Calculated properties

According to HSE06 hybrid DFT, a neutral C vacancy (next to 2 Hf, 3 Ta and 1 V) in HfTa4VC4 in P2/m (30-atom cell, from the pure elements) (remark: doubtful: it includes the strain energy of another functional's geometry) has an energy of formation of 2.26 eV.

At the GGA-PBEsol level, neutral antisite Ni on the Ti sublattice (site 2 of 2) in As4Ni4Ti3 in No. 121 (33-atom supercell) shows a net spin magnetic moment per cell of 2.005 μ_B and a maximum local spin moment of 0.739 μ_B.

At the rSCAN level, O6PbSn2Sr in No. 121 shows an electron effective mass m* of 0.40 m_0.

According to PBEsol+DMFT, Ni2Si2Sm in No. 139 has a largest persistent d-electron local moment in the paramagnet of 0.081 μ_B, a highest instantaneous on-site magnetic moment of the d electrons of 0.993 μ_B and a mass enhancement m*/m of 1.195.

According to GGA-PBEsol, Cs2S2Se in No. 36 has an enthalpy of formation of -0.87 eV per atom.

In the lab, ReSTe (F-43m) shows a volume of 21.11 Å³/atom (296 K, diffraction). According to PET-MAD-S 1.6+D3(BJ) (machine-learned potential), ReSTe in P-1 has a volume per atom of 21.8 Å3/atom.

At the HSE06 hybrid DFT level, the (010) surface of Ta2Nb7 in C2/m (7.0 Å film) shows an electron work function of 4.77 eV.

According to MACE-MPA-0 (machine-learned potential), Ag on the Cu site in BaCu2Mg in No. 194 (1 of 16 replaced) has an energy of substitution of -0.28 eV.

At the GGA-PBEsol level, Ge on the Sb site (site 2 of 5) in Al4AsGa2Sb5 in No. 5 (1 of 15 replaced) shows an energy of substitution of 0.74 eV.

According to r2SCAN meta-GGA, the Cr3Si4(110) surface in No. 139 (slab thickness = 8.5 Å) has an average distance from each atom to its closest neighbor of 2.400 Å, a vertical distance between the film's topmost and bottommost nuclei of 6.662 Å and a closest atom–atom distance of 2.357 Å.

At the PBEsol+DMFT level, In on the Pb site (site 1 of 2) in NbO6Pb2Zr in No. 160 (1 of 8 replaced) shows a largest persistent d-electron local moment in the paramagnet of 0.329 μ_B and a highest instantaneous on-site magnetic moment of the d electrons of 1.440 μ_B.

According to r2SCAN meta-GGA, Cd on the Ag site (site 7 of 8) in Ag8AuIn3 in No. 156 (1 of 32 replaced) has a cell length a of 3.052 Å, a c of 28.17 Å, an average distance from the impurity site to the 12 nearest atoms of 3.023 Å and a volumetric strain based on volume per atom of 0.510 %.

At the GGA-PBEsol level, a neutral Se-site vacancy in Pb4S3Se in No. 65 (32-atom host supercell, chemical potentials taken from the elemental phases) shows an energy of formation of 2.11 eV.

According to AM05, Bi on the As site (site 1 of 3) in As4Co3La2Rh in No. 21 (1 of 12 replaced) has an electronic DOS in a window of about ±0.4 eV centered on the Fermi energy of 0.693 states/eV per atom, a spin polarisation near the Fermi level of -0.78 %, a net spin magnetic moment per cell of 3.293 μ_B and a maximum local spin moment of 0.963 μ_B.

According to DFT-LDA, a (110) film of In2Te (about 12 Å thick, with Tl for the outermost In) has an electron work function of 4.36 eV.

According to r2SCAN meta-GGA, V4AuCuC2 in P-6m2 has an enthalpy of formation of -0.38 eV per atom.

At the r2SCAN meta-GGA level, Cr5N4Nb3 in No. 99 (remark: doubtful) shows an electronic DOS in a window of about ±0.4 eV centered on the Fermi energy of 0.317 states/eV per atom, a spin polarisation near the Fermi level of -12.25 % and a maximum local spin moment of 2.500 μ_B.

According to r2SCAN+SOC, Zn substituting for Al in V2Ir3Al in P4/mmm (1 in 4) has an electronic DOS in a window of about ±0.4 eV centered on the Fermi energy of 0.781 states/eV per atom.

At the DD-RSH-CAM level, Au on the Ag site in Ag3SSe3Ta in No. 160 (1 of 12 replaced) shows a computed max. energy gap near EF of 3.117 eV and a computed energy separation between the highest filled and lowest empty states of 3.117 eV.

At the HSE06 hybrid DFT level, Pd9Sn2Pb in P-3m1 (remark: doubtful: it includes the strain energy of another functional's geometry) shows an enthalpy of formation of -0.62 eV per atom.

According to r2SCAN+D4, the Ag4Ca5Zn(110) surface in No. 123 (slab thickness = 10.3 Å) has a surface formation energy of 0.72 J/m2.

According to HSE12s, Fe2MgSc3 in No. 123 has an electronic DOS in a window of about ±0.2 eV centered on the Fermi energy of 0.631 states/eV per atom.

According to GGA-PBEsol, Ag substituting for Cd (site 1 of 3) in Cd5S3Se2 in C2 (1 in 15) has a computed max. energy gap near EF of 0.668 eV and a computed energy separation between the highest filled and lowest empty states of 0.000 eV.

According to HISS, Au on the Ag site in AgPd2Se4 in No. 141 (1 of 4 replaced) has an electronic DOS in a window of about ±0.4 eV centered on the Fermi energy of 0.400 states/eV per atom.

According to GGA-PBEsol, Ag8Cu in C2/m has an electronic DOS in a window of about ±0.2 eV centered on the Fermi energy of 0.264 states/eV per atom.

At the N12-SX level, the AlCOY(11-20) surface in No. 186 (slab thickness = 6.9 Å) shows a computed minimum direct band gap of 2.307 eV.

At the r2SCAN meta-GGA level, a neutral Al-site vacancy in AlLaO6Ti2 in No. 26 (40-atom supercell) shows a mean outward relaxation of the nearest neighbours around the defect of 0.563 Å and a maximum host-atom displacement Δr_max of 0.618 Å.

At the GGA-PBEsol level, a neutral Au-site vacancy in Au2Pd3Pt in No. 123 (24-atom host supercell, chemical potentials taken from the elemental phases) shows an energy of formation of 1.44 eV.

At the rev-vdW-DF2 level, neutral antisite Au on the Ga sublattice in AuGaSc in No. 187 (36-atom supercell) (remark: doubtful) shows an electronic DOS in a window of about ±0.4 eV centered on the Fermi energy of 0.502 states/eV per atom.

At the r2SCAN+rVV10 level, AsNi5Zn2 in No. 139 shows a volume per atom of 11.3 Å3/atom.

At the HSE06 hybrid DFT level, Y substituting for Ba in Ba2LaRuO6 in P-1 (1 in 6) (remark: not the ground state) shows a computed energy separation between the highest filled and lowest empty states of 0.708 eV and a net spin magnetic moment per cell of 8 μ_B.

At the HSE06 hybrid DFT level, the (110) surface of TaW2Mo in Fm-3m (9.0 Å film) shows an electron work function of 4.75 eV.